Computed values

We ran SevenNet-0 (machine-learned potential) on Li3BiO4 (space group I4/mmm) and found that its E_f is -1.5 eV per atom.
We ran SevenNet-l3i5 (machine-learned potential) on Ba2Mg6GaSi2 (space group Cm) and found that its bulk modulus B is 36 GPa.
When LiCuAg3Zn4 (space group Imm2) (+1.5% (010) biaxial strain, out-of-plane dimension fixed) is calculated with r2SCAN, the average nearest-neighbor distance is 2.632 Å, the minimum first-shell coordination distance d_min of Li is 2.628 Å and the distance from lithium to the furthest atom in its first coordination sphere is 2.855 Å.
We ran BLYP on CdInSbS (space group R3m) and found that its bulk modulus B is 39 GPa.
When GeO (space group P63mc) is calculated with HSE06, the calculated bandgap is 2.1 eV.
When Cs2PdHg2Cl8 (space group C2/m) is calculated with WC, the average volume per atom is 27 Å3/atom.
When FePt4PdP (space group P4/mmm) is calculated with LDA, the calculated bandgap is 0.0 eV.
When MnO2 (space group Pnnm) (+1.5% biaxial strain in the (001) plane) is calculated with SCAN, the maximum local spin moment is 2.594 μB. Experimentally, unstrained MnO2 (P42/mnm) has an ordered moment of 2.34 μB (for Mn).